DFT (PBE) predicts that body-centered tetragonal tin (I4/mmm, no. 139) has a ρ of 7.060 g/cc, a ⟨dNN⟩ of 3.347 Å, an a-axis lattice constant of 3.555 Å, a unit cell dimension c of 4.419 Å and a mean distance d_avg of the 12 nearest atoms from the Sn site of 3.416 Å. In experiments on it, a = 3.182, c = 5.831 Å (diffraction). In experiments on Sn (white tin (β, body-centred tetragonal), I41/amd), the density is 7.3 g/cm³.
DFT-LDA gives cubic perovskite rubidium manganese fluoride (+3% [110] uniaxial strain) a ρ of 4.633 g/cc, a ⟨dNN⟩ of 2.226 Å, a shortest Rb nearest-neighbour distance of 2.879 Å, a first-shell Rb bond distance (max.) of 3.001 Å and a mean transverse strain ε_trans of -0.936 %. Experimentally, unstrained RbMnF3 (Pm-3m) has a density of 4.298 g/cm³ (single crystal, 298 K, X-ray lattice constant).
rVV10 predicts that TaNbSe3Te (P3m1, no. 156) has a ρ of 7.273 g/cc, a ⟨dNN⟩ of 2.670 Å, an a-axis lattice constant of 3.554 Å, a unit cell dimension c of 13.32 Å and a mean distance d_avg of the 6 nearest atoms from the Nb site of 2.730 Å.
PBE+D3(BJ) predicts that 2H-tin disulfide has a ρ of 4.512 g/cc, a ⟨dNN⟩ of 2.580 Å, an a-axis lattice constant of 3.664 Å, a unit cell dimension c of 5.788 Å and a closest interatomic contact involving tin of 2.580 Å. As measured, SnS2 (P-3m1) has a density of 4.5 g/cm³ (hexagonal) and a = 3.65, c = 5.89 Å (CdI2 type).
DFT (PBE) predicts that MgZn5S6 (P3m1, no. 156) has a ρ of 3.646 g/cc, a ⟨dNN⟩ of 2.363 Å, an a-axis lattice constant of 3.876 Å, a unit cell dimension c of 19.03 Å and a mean distance d_avg of the 4 nearest atoms from the Mg site of 2.424 Å.
r2SCAN meta-GGA gives TaVNb2O10 (Cm, no. 8) (at 5 GPa) a ρ of 5.451 g/cc, a ⟨dNN⟩ of 1.843 Å and a relative volume change of -5.317 %.
DFT-LDA predicts that barium carbonate (C2/m, no. 12) has a ρ of 4.432 g/cc, a ⟨dNN⟩ of 1.554 Å, an a-axis lattice constant of 7.227 Å, a unit-cell parameter b of 5.190 Å, a unit cell dimension c of 8.571 Å and a cell angle beta (conventional cell) of 113.1 deg. In experiments on BaCO3 (Pnma), the density is 4.3 g/cm³ (synthetic).
rev-vdW-DF2 gives Sn4SSe3 (Pm, no. 6) a ρ of 5.785 g/cc, a ⟨dNN⟩ of 2.740 Å, an a-axis lattice constant of 4.449 Å, a unit-cell parameter b of 4.151 Å, a unit cell dimension c of 11.56 Å and a cell angle beta (conventional cell) of 90.08 deg.
DFT (PBEsol) predicts that LaRuFe2O6 (R3, no. 146) has a ρ of 6.597 g/cc, a ⟨dNN⟩ of 1.991 Å, an a-axis lattice constant of 5.283 Å, a unit cell dimension c of 13.99 Å and a mean distance d_avg of the 6 nearest atoms from the La site of 2.483 Å.
DFT (PBE) gives CdSnO2 (R3m) a ρ of 6.357 g/cc, a ⟨dNN⟩ of 2.204 Å, an a-axis lattice constant of 3.887 Å, a unit cell dimension c of 15.76 Å and a mean distance d_avg of the 4 nearest atoms from the Sn site of 2.211 Å.
DFT (PBEsol) gives HfZr2VN2 (Amm2, no. 38) a ρ of 8.599 g/cc, a ⟨dNN⟩ of 2.124 Å, an a-axis lattice constant of 3.155 Å, a unit-cell parameter b of 7.657 Å, a unit cell dimension c of 7.032 Å and a mean distance d_avg of the 3 nearest atoms from the V site of 2.024 Å.
DFT (PBE) gives Hg3Zn5Te8 (P3m1) a ρ of 6.290 g/cc, a ⟨dNN⟩ of 2.712 Å, an a-axis lattice constant of 4.492 Å, a unit cell dimension c of 29.46 Å and a mean distance d_avg of the 4 nearest atoms from the Te site of 2.757 Å.
DFT (PBE) predicts that B2 RuAl (Pm-3m) (+2.4% uniaxial strain along [001]) has a ρ of 7.779 g/cc, a ⟨dNN⟩ of 2.609 Å, a shortest Ru nearest-neighbour distance of 2.609 Å, a first-shell Ru bond distance (max.) of 2.609 Å and a mean transverse strain ε_trans of -0.732 %. Experiment gives unstrained RuAl (B2, Pm-3m) a density of 7.95 g/cm³.
DFT (PBE) gives Pb2SnSeTe2 (P-3m1, no. 164) a ρ of 7.329 g/cc, a ⟨dNN⟩ of 3.163 Å, an a-axis lattice constant of 4.525 Å, a unit cell dimension c of 11.08 Å and a mean distance d_avg of the 6 nearest atoms from the Sn site of 3.198 Å.
DFT (PBEsol) predicts that rock-salt thulium arsenide (Fm-3m, no. 225) has a ρ of 8.690 g/cc, a ⟨dNN⟩ of 2.856 Å, an a-axis lattice constant of 5.712 Å and a mean distance d_avg of the 6 nearest atoms from the As site of 2.856 Å. Measurements on it find a = 5.711 Å (NaCl type).
DFT (PBEsol) gives AlBP2 (P-4m2, no. 115) a ρ of 2.637 g/cc, a ⟨dNN⟩ of 2.110 Å, an a-axis lattice constant of 3.469 Å, a unit cell dimension c of 5.218 Å and a mean distance d_avg of the 4 nearest atoms from the Al site of 2.313 Å.
DFT-LDA predicts that Cu2Cl3 (R-3c, no. 167) has a ρ of 4.583 g/cc, a ⟨dNN⟩ of 2.368 Å, an a-axis lattice constant of 5.982 Å, a unit cell dimension c of 16.38 Å and a mean distance d_avg of the 6 nearest atoms from the Cu site of 2.406 Å.
DFT (PBEsol) gives Ca2HfSnO6 (Pmm2) a ρ of 5.852 g/cc, a ⟨dNN⟩ of 2.072 Å, an a-axis lattice constant of 4.049 Å, a unit-cell parameter b of 5.664 Å, a unit cell dimension c of 5.856 Å and a first-shell ⟨d⟩ at the Ca site of 2.489 Å.
DFT (PBE) gives PbHg6S7 (R3m, no. 160) a ρ of 6.877 g/cc, a ⟨dNN⟩ of 2.611 Å, an a-axis lattice constant of 4.265 Å, a unit cell dimension c of 75.18 Å and a mean distance d_avg of the 4 nearest atoms from the Hg site of 2.604 Å.
DFT (PBEsol) predicts that YCo2Si2 (I4/mmm, no. 139) has a ρ of 6.146 g/cc, a ⟨dNN⟩ of 2.394 Å, an a-axis lattice constant of 3.833 Å, a unit cell dimension c of 9.671 Å and a mean distance d_avg of the 4 nearest atoms from the Co site of 2.247 Å. As measured, it has a = 3.888, c = 9.734 Å (powder, X-ray diffraction).
DFT (PBE) predicts that body-centered cubic molybdenum ((001)-plane biaxial strain: +2.4%) has a ρ of 9.793 g/cc, a ⟨dNN⟩ of 2.766 Å, a shortest Mo nearest-neighbour distance of 2.766 Å, a first-shell Mo bond distance (max.) of 2.766 Å and a lattice strain Δd/d0 of the (001) planes of -1.487 %. In the lab, unstrained Mo (Im-3m) shows a density of 10.22 g/cm³ (at STP).
DFT-LDA gives Zr3TiSe8 (Pmm2, no. 25) a ρ of 5.987 g/cc, a ⟨dNN⟩ of 2.615 Å, an a-axis lattice constant of 4.480 Å, a unit-cell parameter b of 9.079 Å, a unit cell dimension c of 6.500 Å and a first-shell ⟨d⟩ at the Se site of 2.914 Å.
DFT (PBEsol) gives Sc2InGaSe6 (P-6m2, no. 187) a ρ of 4.934 g/cc, a ⟨dNN⟩ of 2.617 Å, an a-axis lattice constant of 4.277 Å, a unit cell dimension c of 15.89 Å and a first-shell ⟨d⟩ at the Se site of 2.647 Å.
DFT (PBE) predicts that CdHgCa2S4 (P3m1, no. 156) has a ρ of 3.750 g/cc, a ⟨dNN⟩ of 2.616 Å, an a-axis lattice constant of 4.352 Å, a unit cell dimension c of 14.08 Å and a mean distance d_avg of the 4 nearest atoms from the Ca site of 2.694 Å.